First-principles data

PET-OMAD-S (machine-learned potential) gives Pb2SnCdTe4 in R3m (R3m order with 10% unlike pairs) a volume of 31 Å³ per atom.

r2SCAN predicts that BiHInRb in R3m has a volume of 32 Å³ per atom.

PET-MAD-S 1.6 (machine-learned potential) gives HfPbSe<sub>3</sub> in Amm2 a volume of 29 Å³ per atom.

HSE06 gives AsScTi<sub>2</sub> in Cmcm a volume of 18 Å³ per atom.

PBEsol gives CuFe<sub>3</sub>Ni<sub>7</sub>Pt in Pmmm a volume of 11 Å³ per atom.

PBEsol predicts that Ag<sub>2</sub>Si<sub>3</sub> in P-3m1 has a volume of 18 Å³ per atom.

r2SCAN predicts that Ge<sub>8</sub>MoPt<sub>6</sub>W in R3 has a volume of 16 Å³ per atom.

rev-vdW-DF2 gives Sn5S2Se4Te4 in P3m1 a volume of 28 Å³ per atom.

As measured, C14H9I (Pnma) at ambient pressure has a volume of 11.48 Å³/atom (293 K, diffraction). r2SCAN+D4+SOC predicts that C<sub>14</sub>H<sub>9</sub>I in Pnma (at p = 1.5 GPa) has a volume of 10 Å³ per atom.

r2SCAN gives Al<sub>2</sub>Lu<sub>3</sub>NSc<sub>3</sub> in Fmm2 a volume of 21 Å³ per atom.

PBEsol gives CrFe5Al2 in I4/mmm a volume of 11 Å³ per atom.

r2SCAN+D3(BJ) predicts that Al6As5Sb in P3m1 has a volume of 24 Å³ per atom.